Calculated properties

Task: estimate the PBE result for KCO<sub>2</sub> (Pbam).
Answer: E<sub>f</sub> -1.60 eV per atom
Experimentally, it has a formation enthalpy of -1347 kJ/mol for K2C2O4 (powder, 298.15 K, solution calorimetry).

Task: estimate the PBE result for the (010) surface of Ba2LaNbO6 (C2/m) (9.2 Å film).
Answer: ionization potential 5.02 eV

Task: estimate the PET-OMAD-S+D3(BJ) (machine-learned potential) result for a 2D form of BiInSe<sub>3</sub> (R3m) (1 layer).
Answer: cleaving energy 0.66 J m-2

Q: What does optB88-vdW give for the (100) surface of beta-SrSi2 (I41/amd) (6.6 Å film)?
A: The WF is 3.75 eV.

Task: estimate the r2SCAN result for GaAlPSb (11-20) (P3m1) (8.2 Å film).
Answer: conduction band minimum below the vacuum level 3.82 eV

Q: What does EAM (force field) give for WMo<sub>6</sub> (C2/m) (remark: without LO-TO splitting)?
A: The highest Γ-point phonon frequency is 272 1/cm.

Q: What does MACE-MPA-0 (machine-learned potential) give for the (010) surface of TiAl2 (Cmmm) (6.0 Å film)?
A: The γ<sub>surf</sub> is 1.67 J m-2.

Task: estimate the LDA result for a sheet of GaS.
Answer: conduction band minimum below the vacuum level 4.24 eV

Q: What does PET-MAD-S 1.6 (machine-learned potential) give for TaWGe<sub>2</sub>Si<sub>2</sub> (010) (Amm2) (4.6 Å film)?
A: The γ<sub>surf</sub> is 1.82 J m-2.

Task: estimate the PET-MAD-S 1.6 (machine-learned potential) result for MoRuN2 (Pnnm) (remark: without LO-TO splitting).
Answer: highest Γ-point phonon frequency 600 1/cm

Q: What does PET-OMAD-S (machine-learned potential) give for La<sub>3</sub>Y (0001) (P6<sub>3</sub>/mmc) (6.0 Å film)?
A: The γ<sub>surf</sub> is 0.54 J m-2.

Q: What does r2SCAN give for Sr<sub>2</sub>Pt<sub>5</sub>Cd<sub>5</sub> (Amm2) (remark: doubtful: it includes the strain energy of another functional's geometry)?
A: The E<sub>f</sub> is -0.55 eV per atom.

Task: estimate the PBEsol result for a vanadium atom occupying a Ti lattice site in Hf<sub>2</sub>TiC<sub>3</sub> (P2/m) (1 in 4).
Answer: energy of substitution 1.24 eV

Task: estimate the PBE result for the (11-20) surface of Ga5P2As3 (R3m) (7.9 Å film) (remark: doubtful: it includes the strain energy of another functional's geometry).
Answer: γ<sub>surf</sub> 0.60 J m-2

Q: What does PBE+D3(BJ) give for Bi<sub>4</sub>TeS<sub>3</sub>Se<sub>2</sub> (P2/m)?
A: The calculated E<sub>g</sub> is 0.42 eV.

Task: estimate the RPBE result for a neutral Sn vacancy defect (Vac<sub>Sn</sub>) (site 3 of 3) in SnSiGe<sub>2</sub> (P1) (24-atom cell).
Answer: calculated HOMO-LUMO gap 0.000 eV

Q: What does PBE give for a Ge atom occupying a Ga lattice site (Ge<sub>Ga</sub>) (site 1 of 4) in a sheet of In<sub>2</sub>Ga<sub>4</sub>SeS<sub>5</sub> (1 in 12) (remark: doubtful)?
A: The total spin magnetic moment of the cell is 0.500 μB and the highest spin magnetic moment among all atomic sites is 0.070 μB.

Q: What does PBE give for a Bi atom occupying a Pt lattice site (Bi<sub>Pt</sub>) in a sheet of PtSe<sub>2</sub> (25% Bi)?
A: The height difference Δz between the highest and lowest atoms is 2.919 Å, the average distance from the impurity site to the 6 nearest atoms is 2.847 Å and the relative change in area per atom is 3.031 %.

Q: What does HSE06 give for LuSc<sub>3</sub>Au<sub>4</sub>Sn<sub>4</sub> (P-43m) (remark: doubtful: it includes the strain energy of another functional's geometry)?
A: The mixing energy relative to ScAuSn and LuAuSn in the F-43m structure is 1.943 meV per atom.

Task: estimate the AM05 result for a neutral In vacancy defect (Vac<sub>In</sub>) in AuCu3-type YIn<sub>3</sub> (Pm-3m) (32-atom cell, In-rich) (remark: doubtful: it includes the strain energy of another functional's geometry).
Answer: formation energy E<sub>f</sub> 1.12 eV

Task: estimate the PBEsol result for S substituting for Bi in Tl2SbBi (P4/mmm) (1 in 8).
Answer: D(E) averaged from about 0.4 eV below to about 0.4 eV above E<sub>F</sub> 0.528 states/eV per atom

Q: What does PBE+D3 give for GaAl<sub>5</sub>P<sub>3</sub>As<sub>3</sub> (P1)?
A: The calculated largest gap near E<sub>F</sub> is 1.454 eV and the calculated HOMO-LUMO gap is 1.454 eV.

Task: estimate the PBE result for PdTe<sub>2</sub> (001) (Pa-3) (13.5 Å film).
Answer: mean distance to the closest neighbouring atom 2.738 Å, vertical distance between the film's topmost and bottommost nuclei 11.90 Å and minimum nearest-neighbour distance 2.725 Å

Q: What does PET-MAD-S 1.6 (machine-learned potential) give for a neutral In vacancy defect (Vac<sub>In</sub>) in B1 InP (32-atom cell, In-rich)?
A: The formation energy E<sub>f</sub> is 2.70 eV.